Computed values

Within DFT-LDA, a sheet of HfSSe (remark: doubtful) is found to have an ionisation energy of 6.7 eV.
The (110) surface of chalcopyrite ZnSnP2 (I-42d) (7.9 Å film) was studied in PBE+D3(BJ), where its ionisation energy equals 5.1 eV. In experiments on ZnSnP2 (I-42d), the ionisation energy is 5.2 eV.
Within DFT-LDA, a 2D form of ScCl$_3$ (#148) (4-layer-thick film) is found to have an ionisation energy of 8.1 eV.
Within revPBE+D3(BJ), Cu$_2$InGaO$_4$ (10$\bar{1}$0) (#164) (film thickness 5.4 Å) is found to have an ionisation energy of 4.9 eV.
Within GGA-PBE, rock-salt PbTe (110) (#225) (film thickness 13.6 Å) is found to have an ionisation energy of 4.7 eV. As measured, PbTe (Fm-3m) has an ionisation energy of 5 eV (photoemission threshold).
Te$_2$GeO$_6$ (010) (#14) (film thickness 13.7 Å) was studied in GGA-PBEsol, where its ionisation energy equals 6.8 eV.
Within GGA-PBEsol, a 2D form of BiSbTe$_3$ is found to have an ionisation energy of 5.1 eV.
Within GGA-PBEsol, the (11-20) surface of Cd2PI (P3m1) (4.3 Å film) is found to have an ionisation energy of 5.7 eV.
rutile VO$_2$ (001) (#136) (film thickness 5.6 Å) was studied in PBE+U, where its ionisation energy equals 6.1 eV.
Within LAK, AlGaO$_3$ (11$\bar{2}$0) (#161) (film thickness 9.8 Å) is found to have an ionisation energy of 7.4 eV.
Within GGA-PBEsol, a sheet of Ga8TeSe3S4 (remark: doubtful) is found to have an ionisation energy of 6.0 eV.
BaAg$_2$SnS$_4$ (010) (#23) (film thickness 10.7 Å) was studied in r2SCAN+rVV10, where its ionisation energy equals 5.6 eV.
Within PBE0@PBE, the (11-20) surface of MgZnSSe (P3m1) (6.0 Å film) is found to have an ionisation energy of 7.2 eV.
Within r2SCAN+rVV10, a 2D form of Tl$_2$O (#166) (2-layer-thick film) is found to have an ionisation energy of 5.0 eV.
Within DFT-LDA, In$_4$AlP$_3$Sb$_2$ (11$\bar{2}$0) (#160) (film thickness 4.3 Å) is found to have an ionisation energy of 5.4 eV.
Within revPBE, a 2D form of MoW$_3$S$_8$ is found to have an ionisation energy of 5.6 eV.